DFT results

r2SCAN+rVV10 shifted to the HSE06 gap predicts that SrCaCdAsP (Cmc21) has a long-wavelength limit of the optical refractive index n∞ of 2.95, a high-frequency dielectric constant of 8.68, a refractive index at 589 nm of 3.48, a birefringence in the long-wavelength limit of 0.089, a birefringence value (Δn) at λ = 589 nm of 0.269 and a photon energy at which the direct absorption coefficient reaches 1 μm⁻¹ of 1.74 eV. r2SCAN meta-GGA predicts that CoSi4 (I4/mmm) has a rigidity modulus of 100 GPa, a tensile modulus of 247 GPa, a Poisson ratio of 0.23, a D_calc of 4.08 g/cm^3, a bulk modulus B of 153 GPa and an AU of 0.25. r2SCAN meta-GGA predicts that FeB-type YNi (Pnma) has a real dielectric function ε1(633 nm) of -4.2 and an imaginary permittivity ε″ at 633 nm of 22. r2SCAN+rVV10 predicts that C4H10SeSn (P21/c) has a mean net atomic charge of Sn from Bader analysis of 1.61 e, a mean net atomic charge of C from Bader analysis of -0.52 e, a mean net atomic charge of H from Bader analysis of 0.03 e and a mean net atomic charge of Se from Bader analysis of 0.14 e. r2SCAN meta-GGA predicts that Zr3BSe2 (Fddd) has a ρλ along the worst axis of 105 ×10⁻¹⁶ Ω m². r2SCAN+rVV10 predicts that C15H12S4 (P21212) has a ΔHf of 0.1 eV/atom. r2SCAN+rVV10 gives tritin octafluoride (P21/c) a rigidity modulus of 18.1 GPa, a tensile modulus of 45.6 GPa, a Poisson ratio of 0.26, a D_calc of 5.12 g/cm^3, a bulk modulus B of 29.0 GPa and an AU of 1.0. r2SCAN+rVV10 predicts that PbSn2As2 (R-3m) has a per-atom electron population of the occupied Pb(6s) states of 1.9, a centre of gravity of the occupied Pb 6s states with respect to the Fermi energy of -8.20 eV, a per-atom electron population of the occupied Pb(6p) states of 1.8, a per-atom electron population of the occupied Sn(5s) states of 1.6, a centre of gravity of the occupied Sn 5s states with respect to the Fermi energy of -6.99 eV and a per-atom electron population of the occupied Sn(5p) states of 2.2. r2SCAN meta-GGA gives ZrNb2As (Cmcm) a magnitude of the Nb quadrupole coupling constant of 41.4 MHz, a highest Nb NQR frequency of 6.76 MHz, an electric field gradient Vzz at As of 2.21 ×10²¹ V/m², an As quadrupolar asymmetry parameter ηQ of 0.17, a magnitude of the As quadrupole coupling constant of 16.6 MHz and a highest As NQR frequency of 8.34 MHz. r2SCAN+rVV10 gives La4N2SeS2 (C2/m) a volume of 25 Å^3/atom. r2SCAN meta-GGA gives type-II clathrate germanium a volume of 26 Å^3/atom. As measured, Ge (P43212) has a volume of 20.45 Å³/atom (diffraction). r2SCAN+rVV10 predicts that Sr4Sb3 (I-43d) has a plasma energy of 1.76 eV, a Fermi velocity vF (rms) of 2.18 ×10⁵ m/s and an interconnect figure of merit ρλ of 39.1 ×10⁻¹⁶ Ω m². HSE06 hybrid DFT gives SrSn2S4 (Pnma) a calculated energy band gap of 2.1 eV. r2SCAN meta-GGA predicts that stannite Cu2HgGeS4 (I-42m) has a mean Bader basin volume V_Bader of Cu of 13.8 Å³, a mean Bader basin volume V_Bader of Hg of 23.6 Å³, a mean Bader basin volume V_Bader of Ge of 13.5 Å³ and a mean Bader basin volume V_Bader of S of 23.6 Å³. r2SCAN meta-GGA predicts that LiCa2ScSe4 (P2/m) has a calculated energy band gap of 1.3 eV. r2SCAN+U+rVV10 gives TlBiCoCl6 (P312) a volume of 30 Å^3/atom.